First-principles data

dimanganese boride (space group Cmcm) was studied in r2SCAN meta-GGA, where its calculated Eg equals 0.0 eV. As measured, Mn2B (phase not stated) has a band gap of 0 eV (a metal, no gap).

Ru7B3 (space group P63mc) was studied in linear response in r2SCAN, where its e-ph coupling parameter λ from the r²SCAN meta-GGA equals 0.95. In experiments on Ru7B3 (P63mc), the electron–phonon coupling constant is 0.48 (hexagonal Ru7B3, ceramic, by McMillan's formula, specific heat and Tc).

Within r2SCAN meta-GGA, the (112) surface of Na4SnTe4 (space group P-421c) is found to have a surface energy per unit area of 0.2 J m-2.

The (2 1 1) face of Co8B (space group Fm-3m) was studied in r2SCAN meta-GGA, where its surface energy per unit area equals 2.4 J m-2.

Th4In2Fe2GeAsO10 (space group P4mm) was studied in r2SCAN meta-GGA, where its maximum atomic magnetic moment μ_max equals 2.81 μ_B, its net magnetization equals 0.00 T, its abs((N_↑ − N_↓)/(N_↑ + N_↓)) at EF equals 0.00 % and its energy of the lowest non-ferromagnetic order relative to the ferromagnetic state equals -183.3 meV per magnetic atom.

Within HSE06 hybrid DFT, Sc8MgK10GeS20 (space group P2/m) is found to have a ρ of 2.70 g/cc and an E_hull (compound itself excluded from the hull) of 56 meV atom⁻¹.

Within r2SCAN meta-GGA, Pd2Si (space group I4/mmm) is found to have a magnetic moment per atom of 0.0 μ_B/atom.

Pb3Se4 (space group I212121) was studied in r2SCAN+rVV10, where its heat of formation equals -0.4 eV atom⁻¹.

Zn3Pd2Co (space group P4/mmm) was studied in r2SCAN meta-GGA, where its maximum atomic magnetic moment μ_max equals 1.45 μ_B, its net magnetization equals 0.00 T, its abs((N_↑ − N_↓)/(N_↑ + N_↓)) at EF equals 0.00 % and its energy of the lowest non-ferromagnetic order relative to the ferromagnetic state equals -10.6 meV per magnetic atom.

Within AFQMC on cohesion (with the RPA's size correction), dicesium disulfide (space group Immm) is found to have an auxiliary-field QMC cohesive energy E_coh of 3.04 eV atom⁻¹ and a ratio of the correlation contribution to the total cohesive energy of 42 %.

copper(II) gallate (space group Imma) was studied in r2SCAN+U, where its B0 equals 194 GPa.

VTiCl4 (space group P2/c) was studied in HSE06 hybrid DFT, where its calculated direct gap Eg^dir equals 2.50 eV.